First-principles data

We ran PBE0@PBE on a (001)-oriented surface of monoclinic Ge2Si3 (C2/m) (10.6 Å film, hydrogen-capped) and found that its ionization energy is 5.60 eV.
We ran PW91 on a (100)-oriented surface of tetragonal Sc2Ni2Sn (P4/mbm) (10.7 Å film) and found that its work function is 2.75 eV.
We ran r²SCAN+D4 on a (11-20)-oriented surface of rhombohedral InAlAsSb (R3m) (7.8 Å film) (remark: doubtful: it includes the strain energy of another functional's geometry) and found that its surface energy is 0.51 J/m².
In experiments on undoped AlAs (F-43m), the band gap is 2.16 eV. When the point defect Sn_Al in wurtzite AlAs (1 in 24) is calculated with r2SCAN, the calculated widest gap near the Fermi level is 1.513 eV and the calculated gap between filled and empty levels is 0.000 eV.